DFT results

Ca2CuFeO3Se [P4/nmm, no. 129]; r²SCAN; largest spin magnetic moment in an atom-centered sphere 3.60 Bohr magnetons [experiment: Ca2CuFeO3Se (P-42m): ordered moment 4.02 μB (for Fe, 8 K, neutron powder diffraction)]
Hf2Fe5GaB2 [Pbam, no. 55]; r²SCAN; largest spin magnetic moment in an atom-centered sphere 1.89 Bohr magnetons; mean spin-splitting energy over the uppermost 1 eV of the occupied bands 0.029 eV; average spin splitting within 1 eV above the conduction band minimum 0.030 eV; maximal spin polarization P of the charge current 18 %
La2ZnCrO6 [P-1, no. 2]; r²SCAN+U; largest spin magnetic moment in an atom-centered sphere 1.67 Bohr magnetons
BaTi8O16 [P-1, no. 2]; r²SCAN+U; largest spin magnetic moment in an atom-centered sphere 0.56 Bohr magnetons
AgCoF5 [C2/m, no. 12]; r²SCAN+U; largest spin magnetic moment in an atom-centered sphere 3.05 Bohr magnetons
Sc2Zr3Fe2 [C2/m, no. 12]; r²SCAN; largest spin magnetic moment in an atom-centered sphere 1.56 Bohr magnetons
Sr2Fe4CP3 [Amm2, no. 38]; r²SCAN; largest spin magnetic moment in an atom-centered sphere 2.04 Bohr magnetons; energy of the most stable non-altermagnetic spin configuration with respect to the most stable altermagnetic one -33 meV per magnetic atom
NiSeCl [Pmmn, no. 59]; r²SCAN+rVV10; largest spin magnetic moment in an atom-centered sphere 0.52 Bohr magnetons
MnSc2Se4 [C2/m, no. 12]; r²SCAN; largest spin magnetic moment in an atom-centered sphere 4.37 Bohr magnetons [experiment: MnSc2Se4 (Fd-3m): ordered moment 3.57 μB (for Mn, 1.25 K, neutron powder diffraction)]
BaLaCu2O5 [P4/mmm, no. 123]; r²SCAN; largest spin magnetic moment in an atom-centered sphere 0.63 Bohr magnetons
VS2 [R3m, no. 160]; r²SCAN+rVV10; largest spin magnetic moment in an atom-centered sphere 0.92 Bohr magnetons
AgZnF4 [P2_1/c, no. 14]; r²SCAN; largest spin magnetic moment in an atom-centered sphere 0.55 Bohr magnetons; energy of the most stable non-altermagnetic spin configuration with respect to the most stable altermagnetic one -4.2 meV per magnetic atom
BaMnC [P4/nmm, no. 129]; r²SCAN+rVV10; largest spin magnetic moment in an atom-centered sphere 1.99 Bohr magnetons
CsAg2TiCl8 [P-1, no. 2]; r²SCAN+rVV10; largest spin magnetic moment in an atom-centered sphere 0.18 Bohr magnetons
Ni2CoSe4 [C2/m, no. 12]; r²SCAN; largest spin magnetic moment in an atom-centered sphere 1.05 Bohr magnetons
Ti8WBi2 [C2/m, no. 12]; r²SCAN; largest spin magnetic moment in an atom-centered sphere 0.87 Bohr magnetons
Mg2Co5GeB2 [P4/mbm, no. 127]; r²SCAN; largest spin magnetic moment in an atom-centered sphere 0.44 Bohr magnetons; mean spin-splitting energy over the uppermost 1 eV of the occupied bands 0.018 eV; average spin splitting within 1 eV above the conduction band minimum 0.038 eV; maximal spin polarization P of the charge current 13 %; energy of the most stable non-altermagnetic spin configuration with respect to the most stable altermagnetic one 0.0 meV per magnetic atom
YCu2O4 [I41/a]; r²SCAN; largest spin magnetic moment in an atom-centered sphere 0.57 Bohr magnetons; mean spin-splitting energy over the uppermost 1 eV of the occupied bands 0.036 eV; average spin splitting within 1 eV above the conduction band minimum 0.062 eV
MnAl2Se2S2 [C2, no. 5]; r²SCAN; largest spin magnetic moment in an atom-centered sphere 4.24 Bohr magnetons
Cs2NiRh2Se4 [Fmmm, no. 69]; r²SCAN+rVV10; largest spin magnetic moment in an atom-centered sphere 0.65 Bohr magnetons; energy of the most stable non-altermagnetic spin configuration with respect to the most stable altermagnetic one -75 meV per magnetic atom
Zr2VPd9 [P4/mmm, no. 123]; r²SCAN; largest spin magnetic moment in an atom-centered sphere 1.88 Bohr magnetons
TlMnF6 [P-1, no. 2]; r²SCAN+U; largest spin magnetic moment in an atom-centered sphere 3.29 Bohr magnetons
Cs5V2S6 [C2/c, no. 15]; r²SCAN+rVV10; largest spin magnetic moment in an atom-centered sphere 1.19 Bohr magnetons; mean spin-splitting energy over the uppermost 1 eV of the occupied bands 0.007 eV; average spin splitting within 1 eV above the conduction band minimum 0.010 eV; energy of the most stable non-altermagnetic spin configuration with respect to the most stable altermagnetic one -0.3 meV per magnetic atom
La2MnNiGe4 [Amm2, no. 38]; r²SCAN; largest spin magnetic moment in an atom-centered sphere 3.49 Bohr magnetons